Calculated properties

Formula & Space group & System & Functional & Remark & Result & observed \\
\hline
NbMo3S4Se4 & Pmm2 & Sb substituting for Se (next to 3 Mo), 1 in 8 & rev-vdW-DF2 & - & average DOS within approximately ±0.4 eV of the Fermi level 0.491 states/eV per atom & - \\
α-PbO2-type MnF2 & - & Al_Mn, 1/8 substitution & LDA+U & doubtful: the moment doesn't fit the electron count, so bands are partly filled on this k-mesh & total spin moment ms of the cell 5.077 Bohr magnetons; maximum spin magnetic moment on a single atom 4.710 Bohr magnetons & - \\
Ru2EuP2 & I4/mmm & V_Eu^0, 25-atom supercell, referenced to the pure elements & PET-OMat-S (machine-learned potential) & - & energy of formation 3.15 eV & - \\
antifluorite Li2S & Fm-3m & (110) surface, 8.0 Å film & GGA-PBEsol & - & surface energy 0.57 J m-2 & - \\
Sn3Ge3Si4 & Cm & V_Ge^0 (next to 1 Ge, 1 Si and 2 Sn), 30-atom supercell, referenced to the pure elements & HSE & doubtful: it includes the strain energy of another functional's geometry & energy of formation 2.69 eV & - \\
FrLiHgS2 & I-4m2 & neutral Li vacancy, 25-atom cell & GGA-PBEsol & - & theoretical largest gap near EF 1.192 eV; theoretical energy separation between the highest filled and lowest empty states 0.000 eV & - \\
cubic BaZrO3 & Pm-3m & - & evGW@r²SCAN & - & theoretical largest gap near EF 5.345 eV; theoretical energy separation between the highest filled and lowest empty states 5.345 eV & band gap 4.74 eV (cubic perovskite, UV-visible transmittance) \\
LaSF & P-6m2 & (11-20) surface, 16.4 Å film & SevenNet-0 (machine-learned potential) & - & surface energy 0.72 J m-2 & - \\
Cu2Pd3W & P4/mmm & vanadium substituting for W, 1/4 substitution & r²SCAN & - & cell parameter a 2.762 angstrom; lattice parameter c 10.82 angstrom; avg. dopant–NN distance (12 neighbors) 2.734 angstrom; volume change per atom -0.611 % & - \\
Bi3InTe4 & I4/mmm & (100) facet, 9.6-Å-thick slab & r²SCAN+D4 & - & average DOS within approximately ±0.2 eV of the Fermi level 0.422 states/eV per atom & - \\
Ta2NbSi2 & P4/mbm & - & GGA-PBEsol & - & average DOS within approximately ±0.4 eV of the Fermi level 0.556 states/eV per atom; polycrystalline shear modulus in the Voigt-Reuss-Hill approximation 120.7 GPa; VRH Young's modulus 305.6 GPa; elastic modulus C11 371.0 GPa; elastic modulus C12 143.6 GPa; elastic modulus C13 155.3 GPa & - \\
Sn2Pr & Cmmm & - & GGA-PBEsol & - & average DOS within approximately ±0.2 eV of the Fermi level 2.271 states/eV per atom; spin polarisation in the vicinity of the Fermi level 76.50 %; maximum spin magnetic moment on a single atom 2.080 Bohr magnetons & - \\
TiPtSe3Te & P3m1 & Sb substituting for Pt, 1 in 4 & r²SCAN+D3(BJ) & - & average DOS within approximately ±0.4 eV of the Fermi level 0.441 states/eV per atom & - \\
BiSc2S & R-3m & Se_S, 1/7 substitution & r²SCAN+rVV10 & - & average DOS within approximately ±0.4 eV of the Fermi level 0.474 states/eV per atom & - \\
MoN & P63/mmc & H_N, 1/16 substitution & optPBE-vdW & - & average DOS within approximately ±0.4 eV of the Fermi level 0.421 states/eV per atom & - \\
TiZr2N2 & C2/m & (010) facet, 6.9-Å-thick slab & r²SCAN & - & average DOS within approximately ±0.2 eV of the Fermi level 0.504 states/eV per atom & - \\
SnSSe & P63mc & Ga_Sn, 1/8 substitution & MGGAC & doubtful & total spin moment ms of the cell 0.959 Bohr magnetons; maximum spin magnetic moment on a single atom 0.188 Bohr magnetons & - \\
Zn2ZrY & Fm-3m & - & BEEF-vdW & doubtful: it includes the strain energy of another functional's geometry & E_form -0.26 eV per atom & - \\
Mg2BaP2O8 & R-3 & - & GGA-PBEsol & - & polycrystalline shear modulus in the Voigt-Reuss-Hill approximation 52.03 GPa; VRH Young's modulus 126.1 GPa; elastic modulus C11 206.7 GPa; elastic modulus C12 64.21 GPa & - \\
HfPbO3 & R-3 & (11-20) facet, 5.6-Å-thick slab & vdW-DF2 & - & conduction band minimum below the vacuum level 3.08 eV & - \\
VNbGe2Sb2 & P4mm & Ti_Nb, 1/4 substitution & r²SCAN+SOC & - & substitution energy E_sub -0.29 eV & - \\
Au5LuY2 & Amm2 & - & HSE & doubtful: the cell and its end members may not have kept one structure & E_mix (ref. Y3Au5 and Lu3Au5, both P-62m) 0.339 meV/atom & - \\
Ca3MnN3 & Cmcm & O substituting for N (5-fold site), 1 in 12 & r²SCAN & - & substitution energy E_sub -3.01 eV & - \\
chalcopyrite InAgSe2 & - & Na_Ag, 1/8 substitution & SCAN+rVV10 & doubtful: it includes the strain energy of another functional's geometry & substitution energy E_sub -1.81 eV & - \\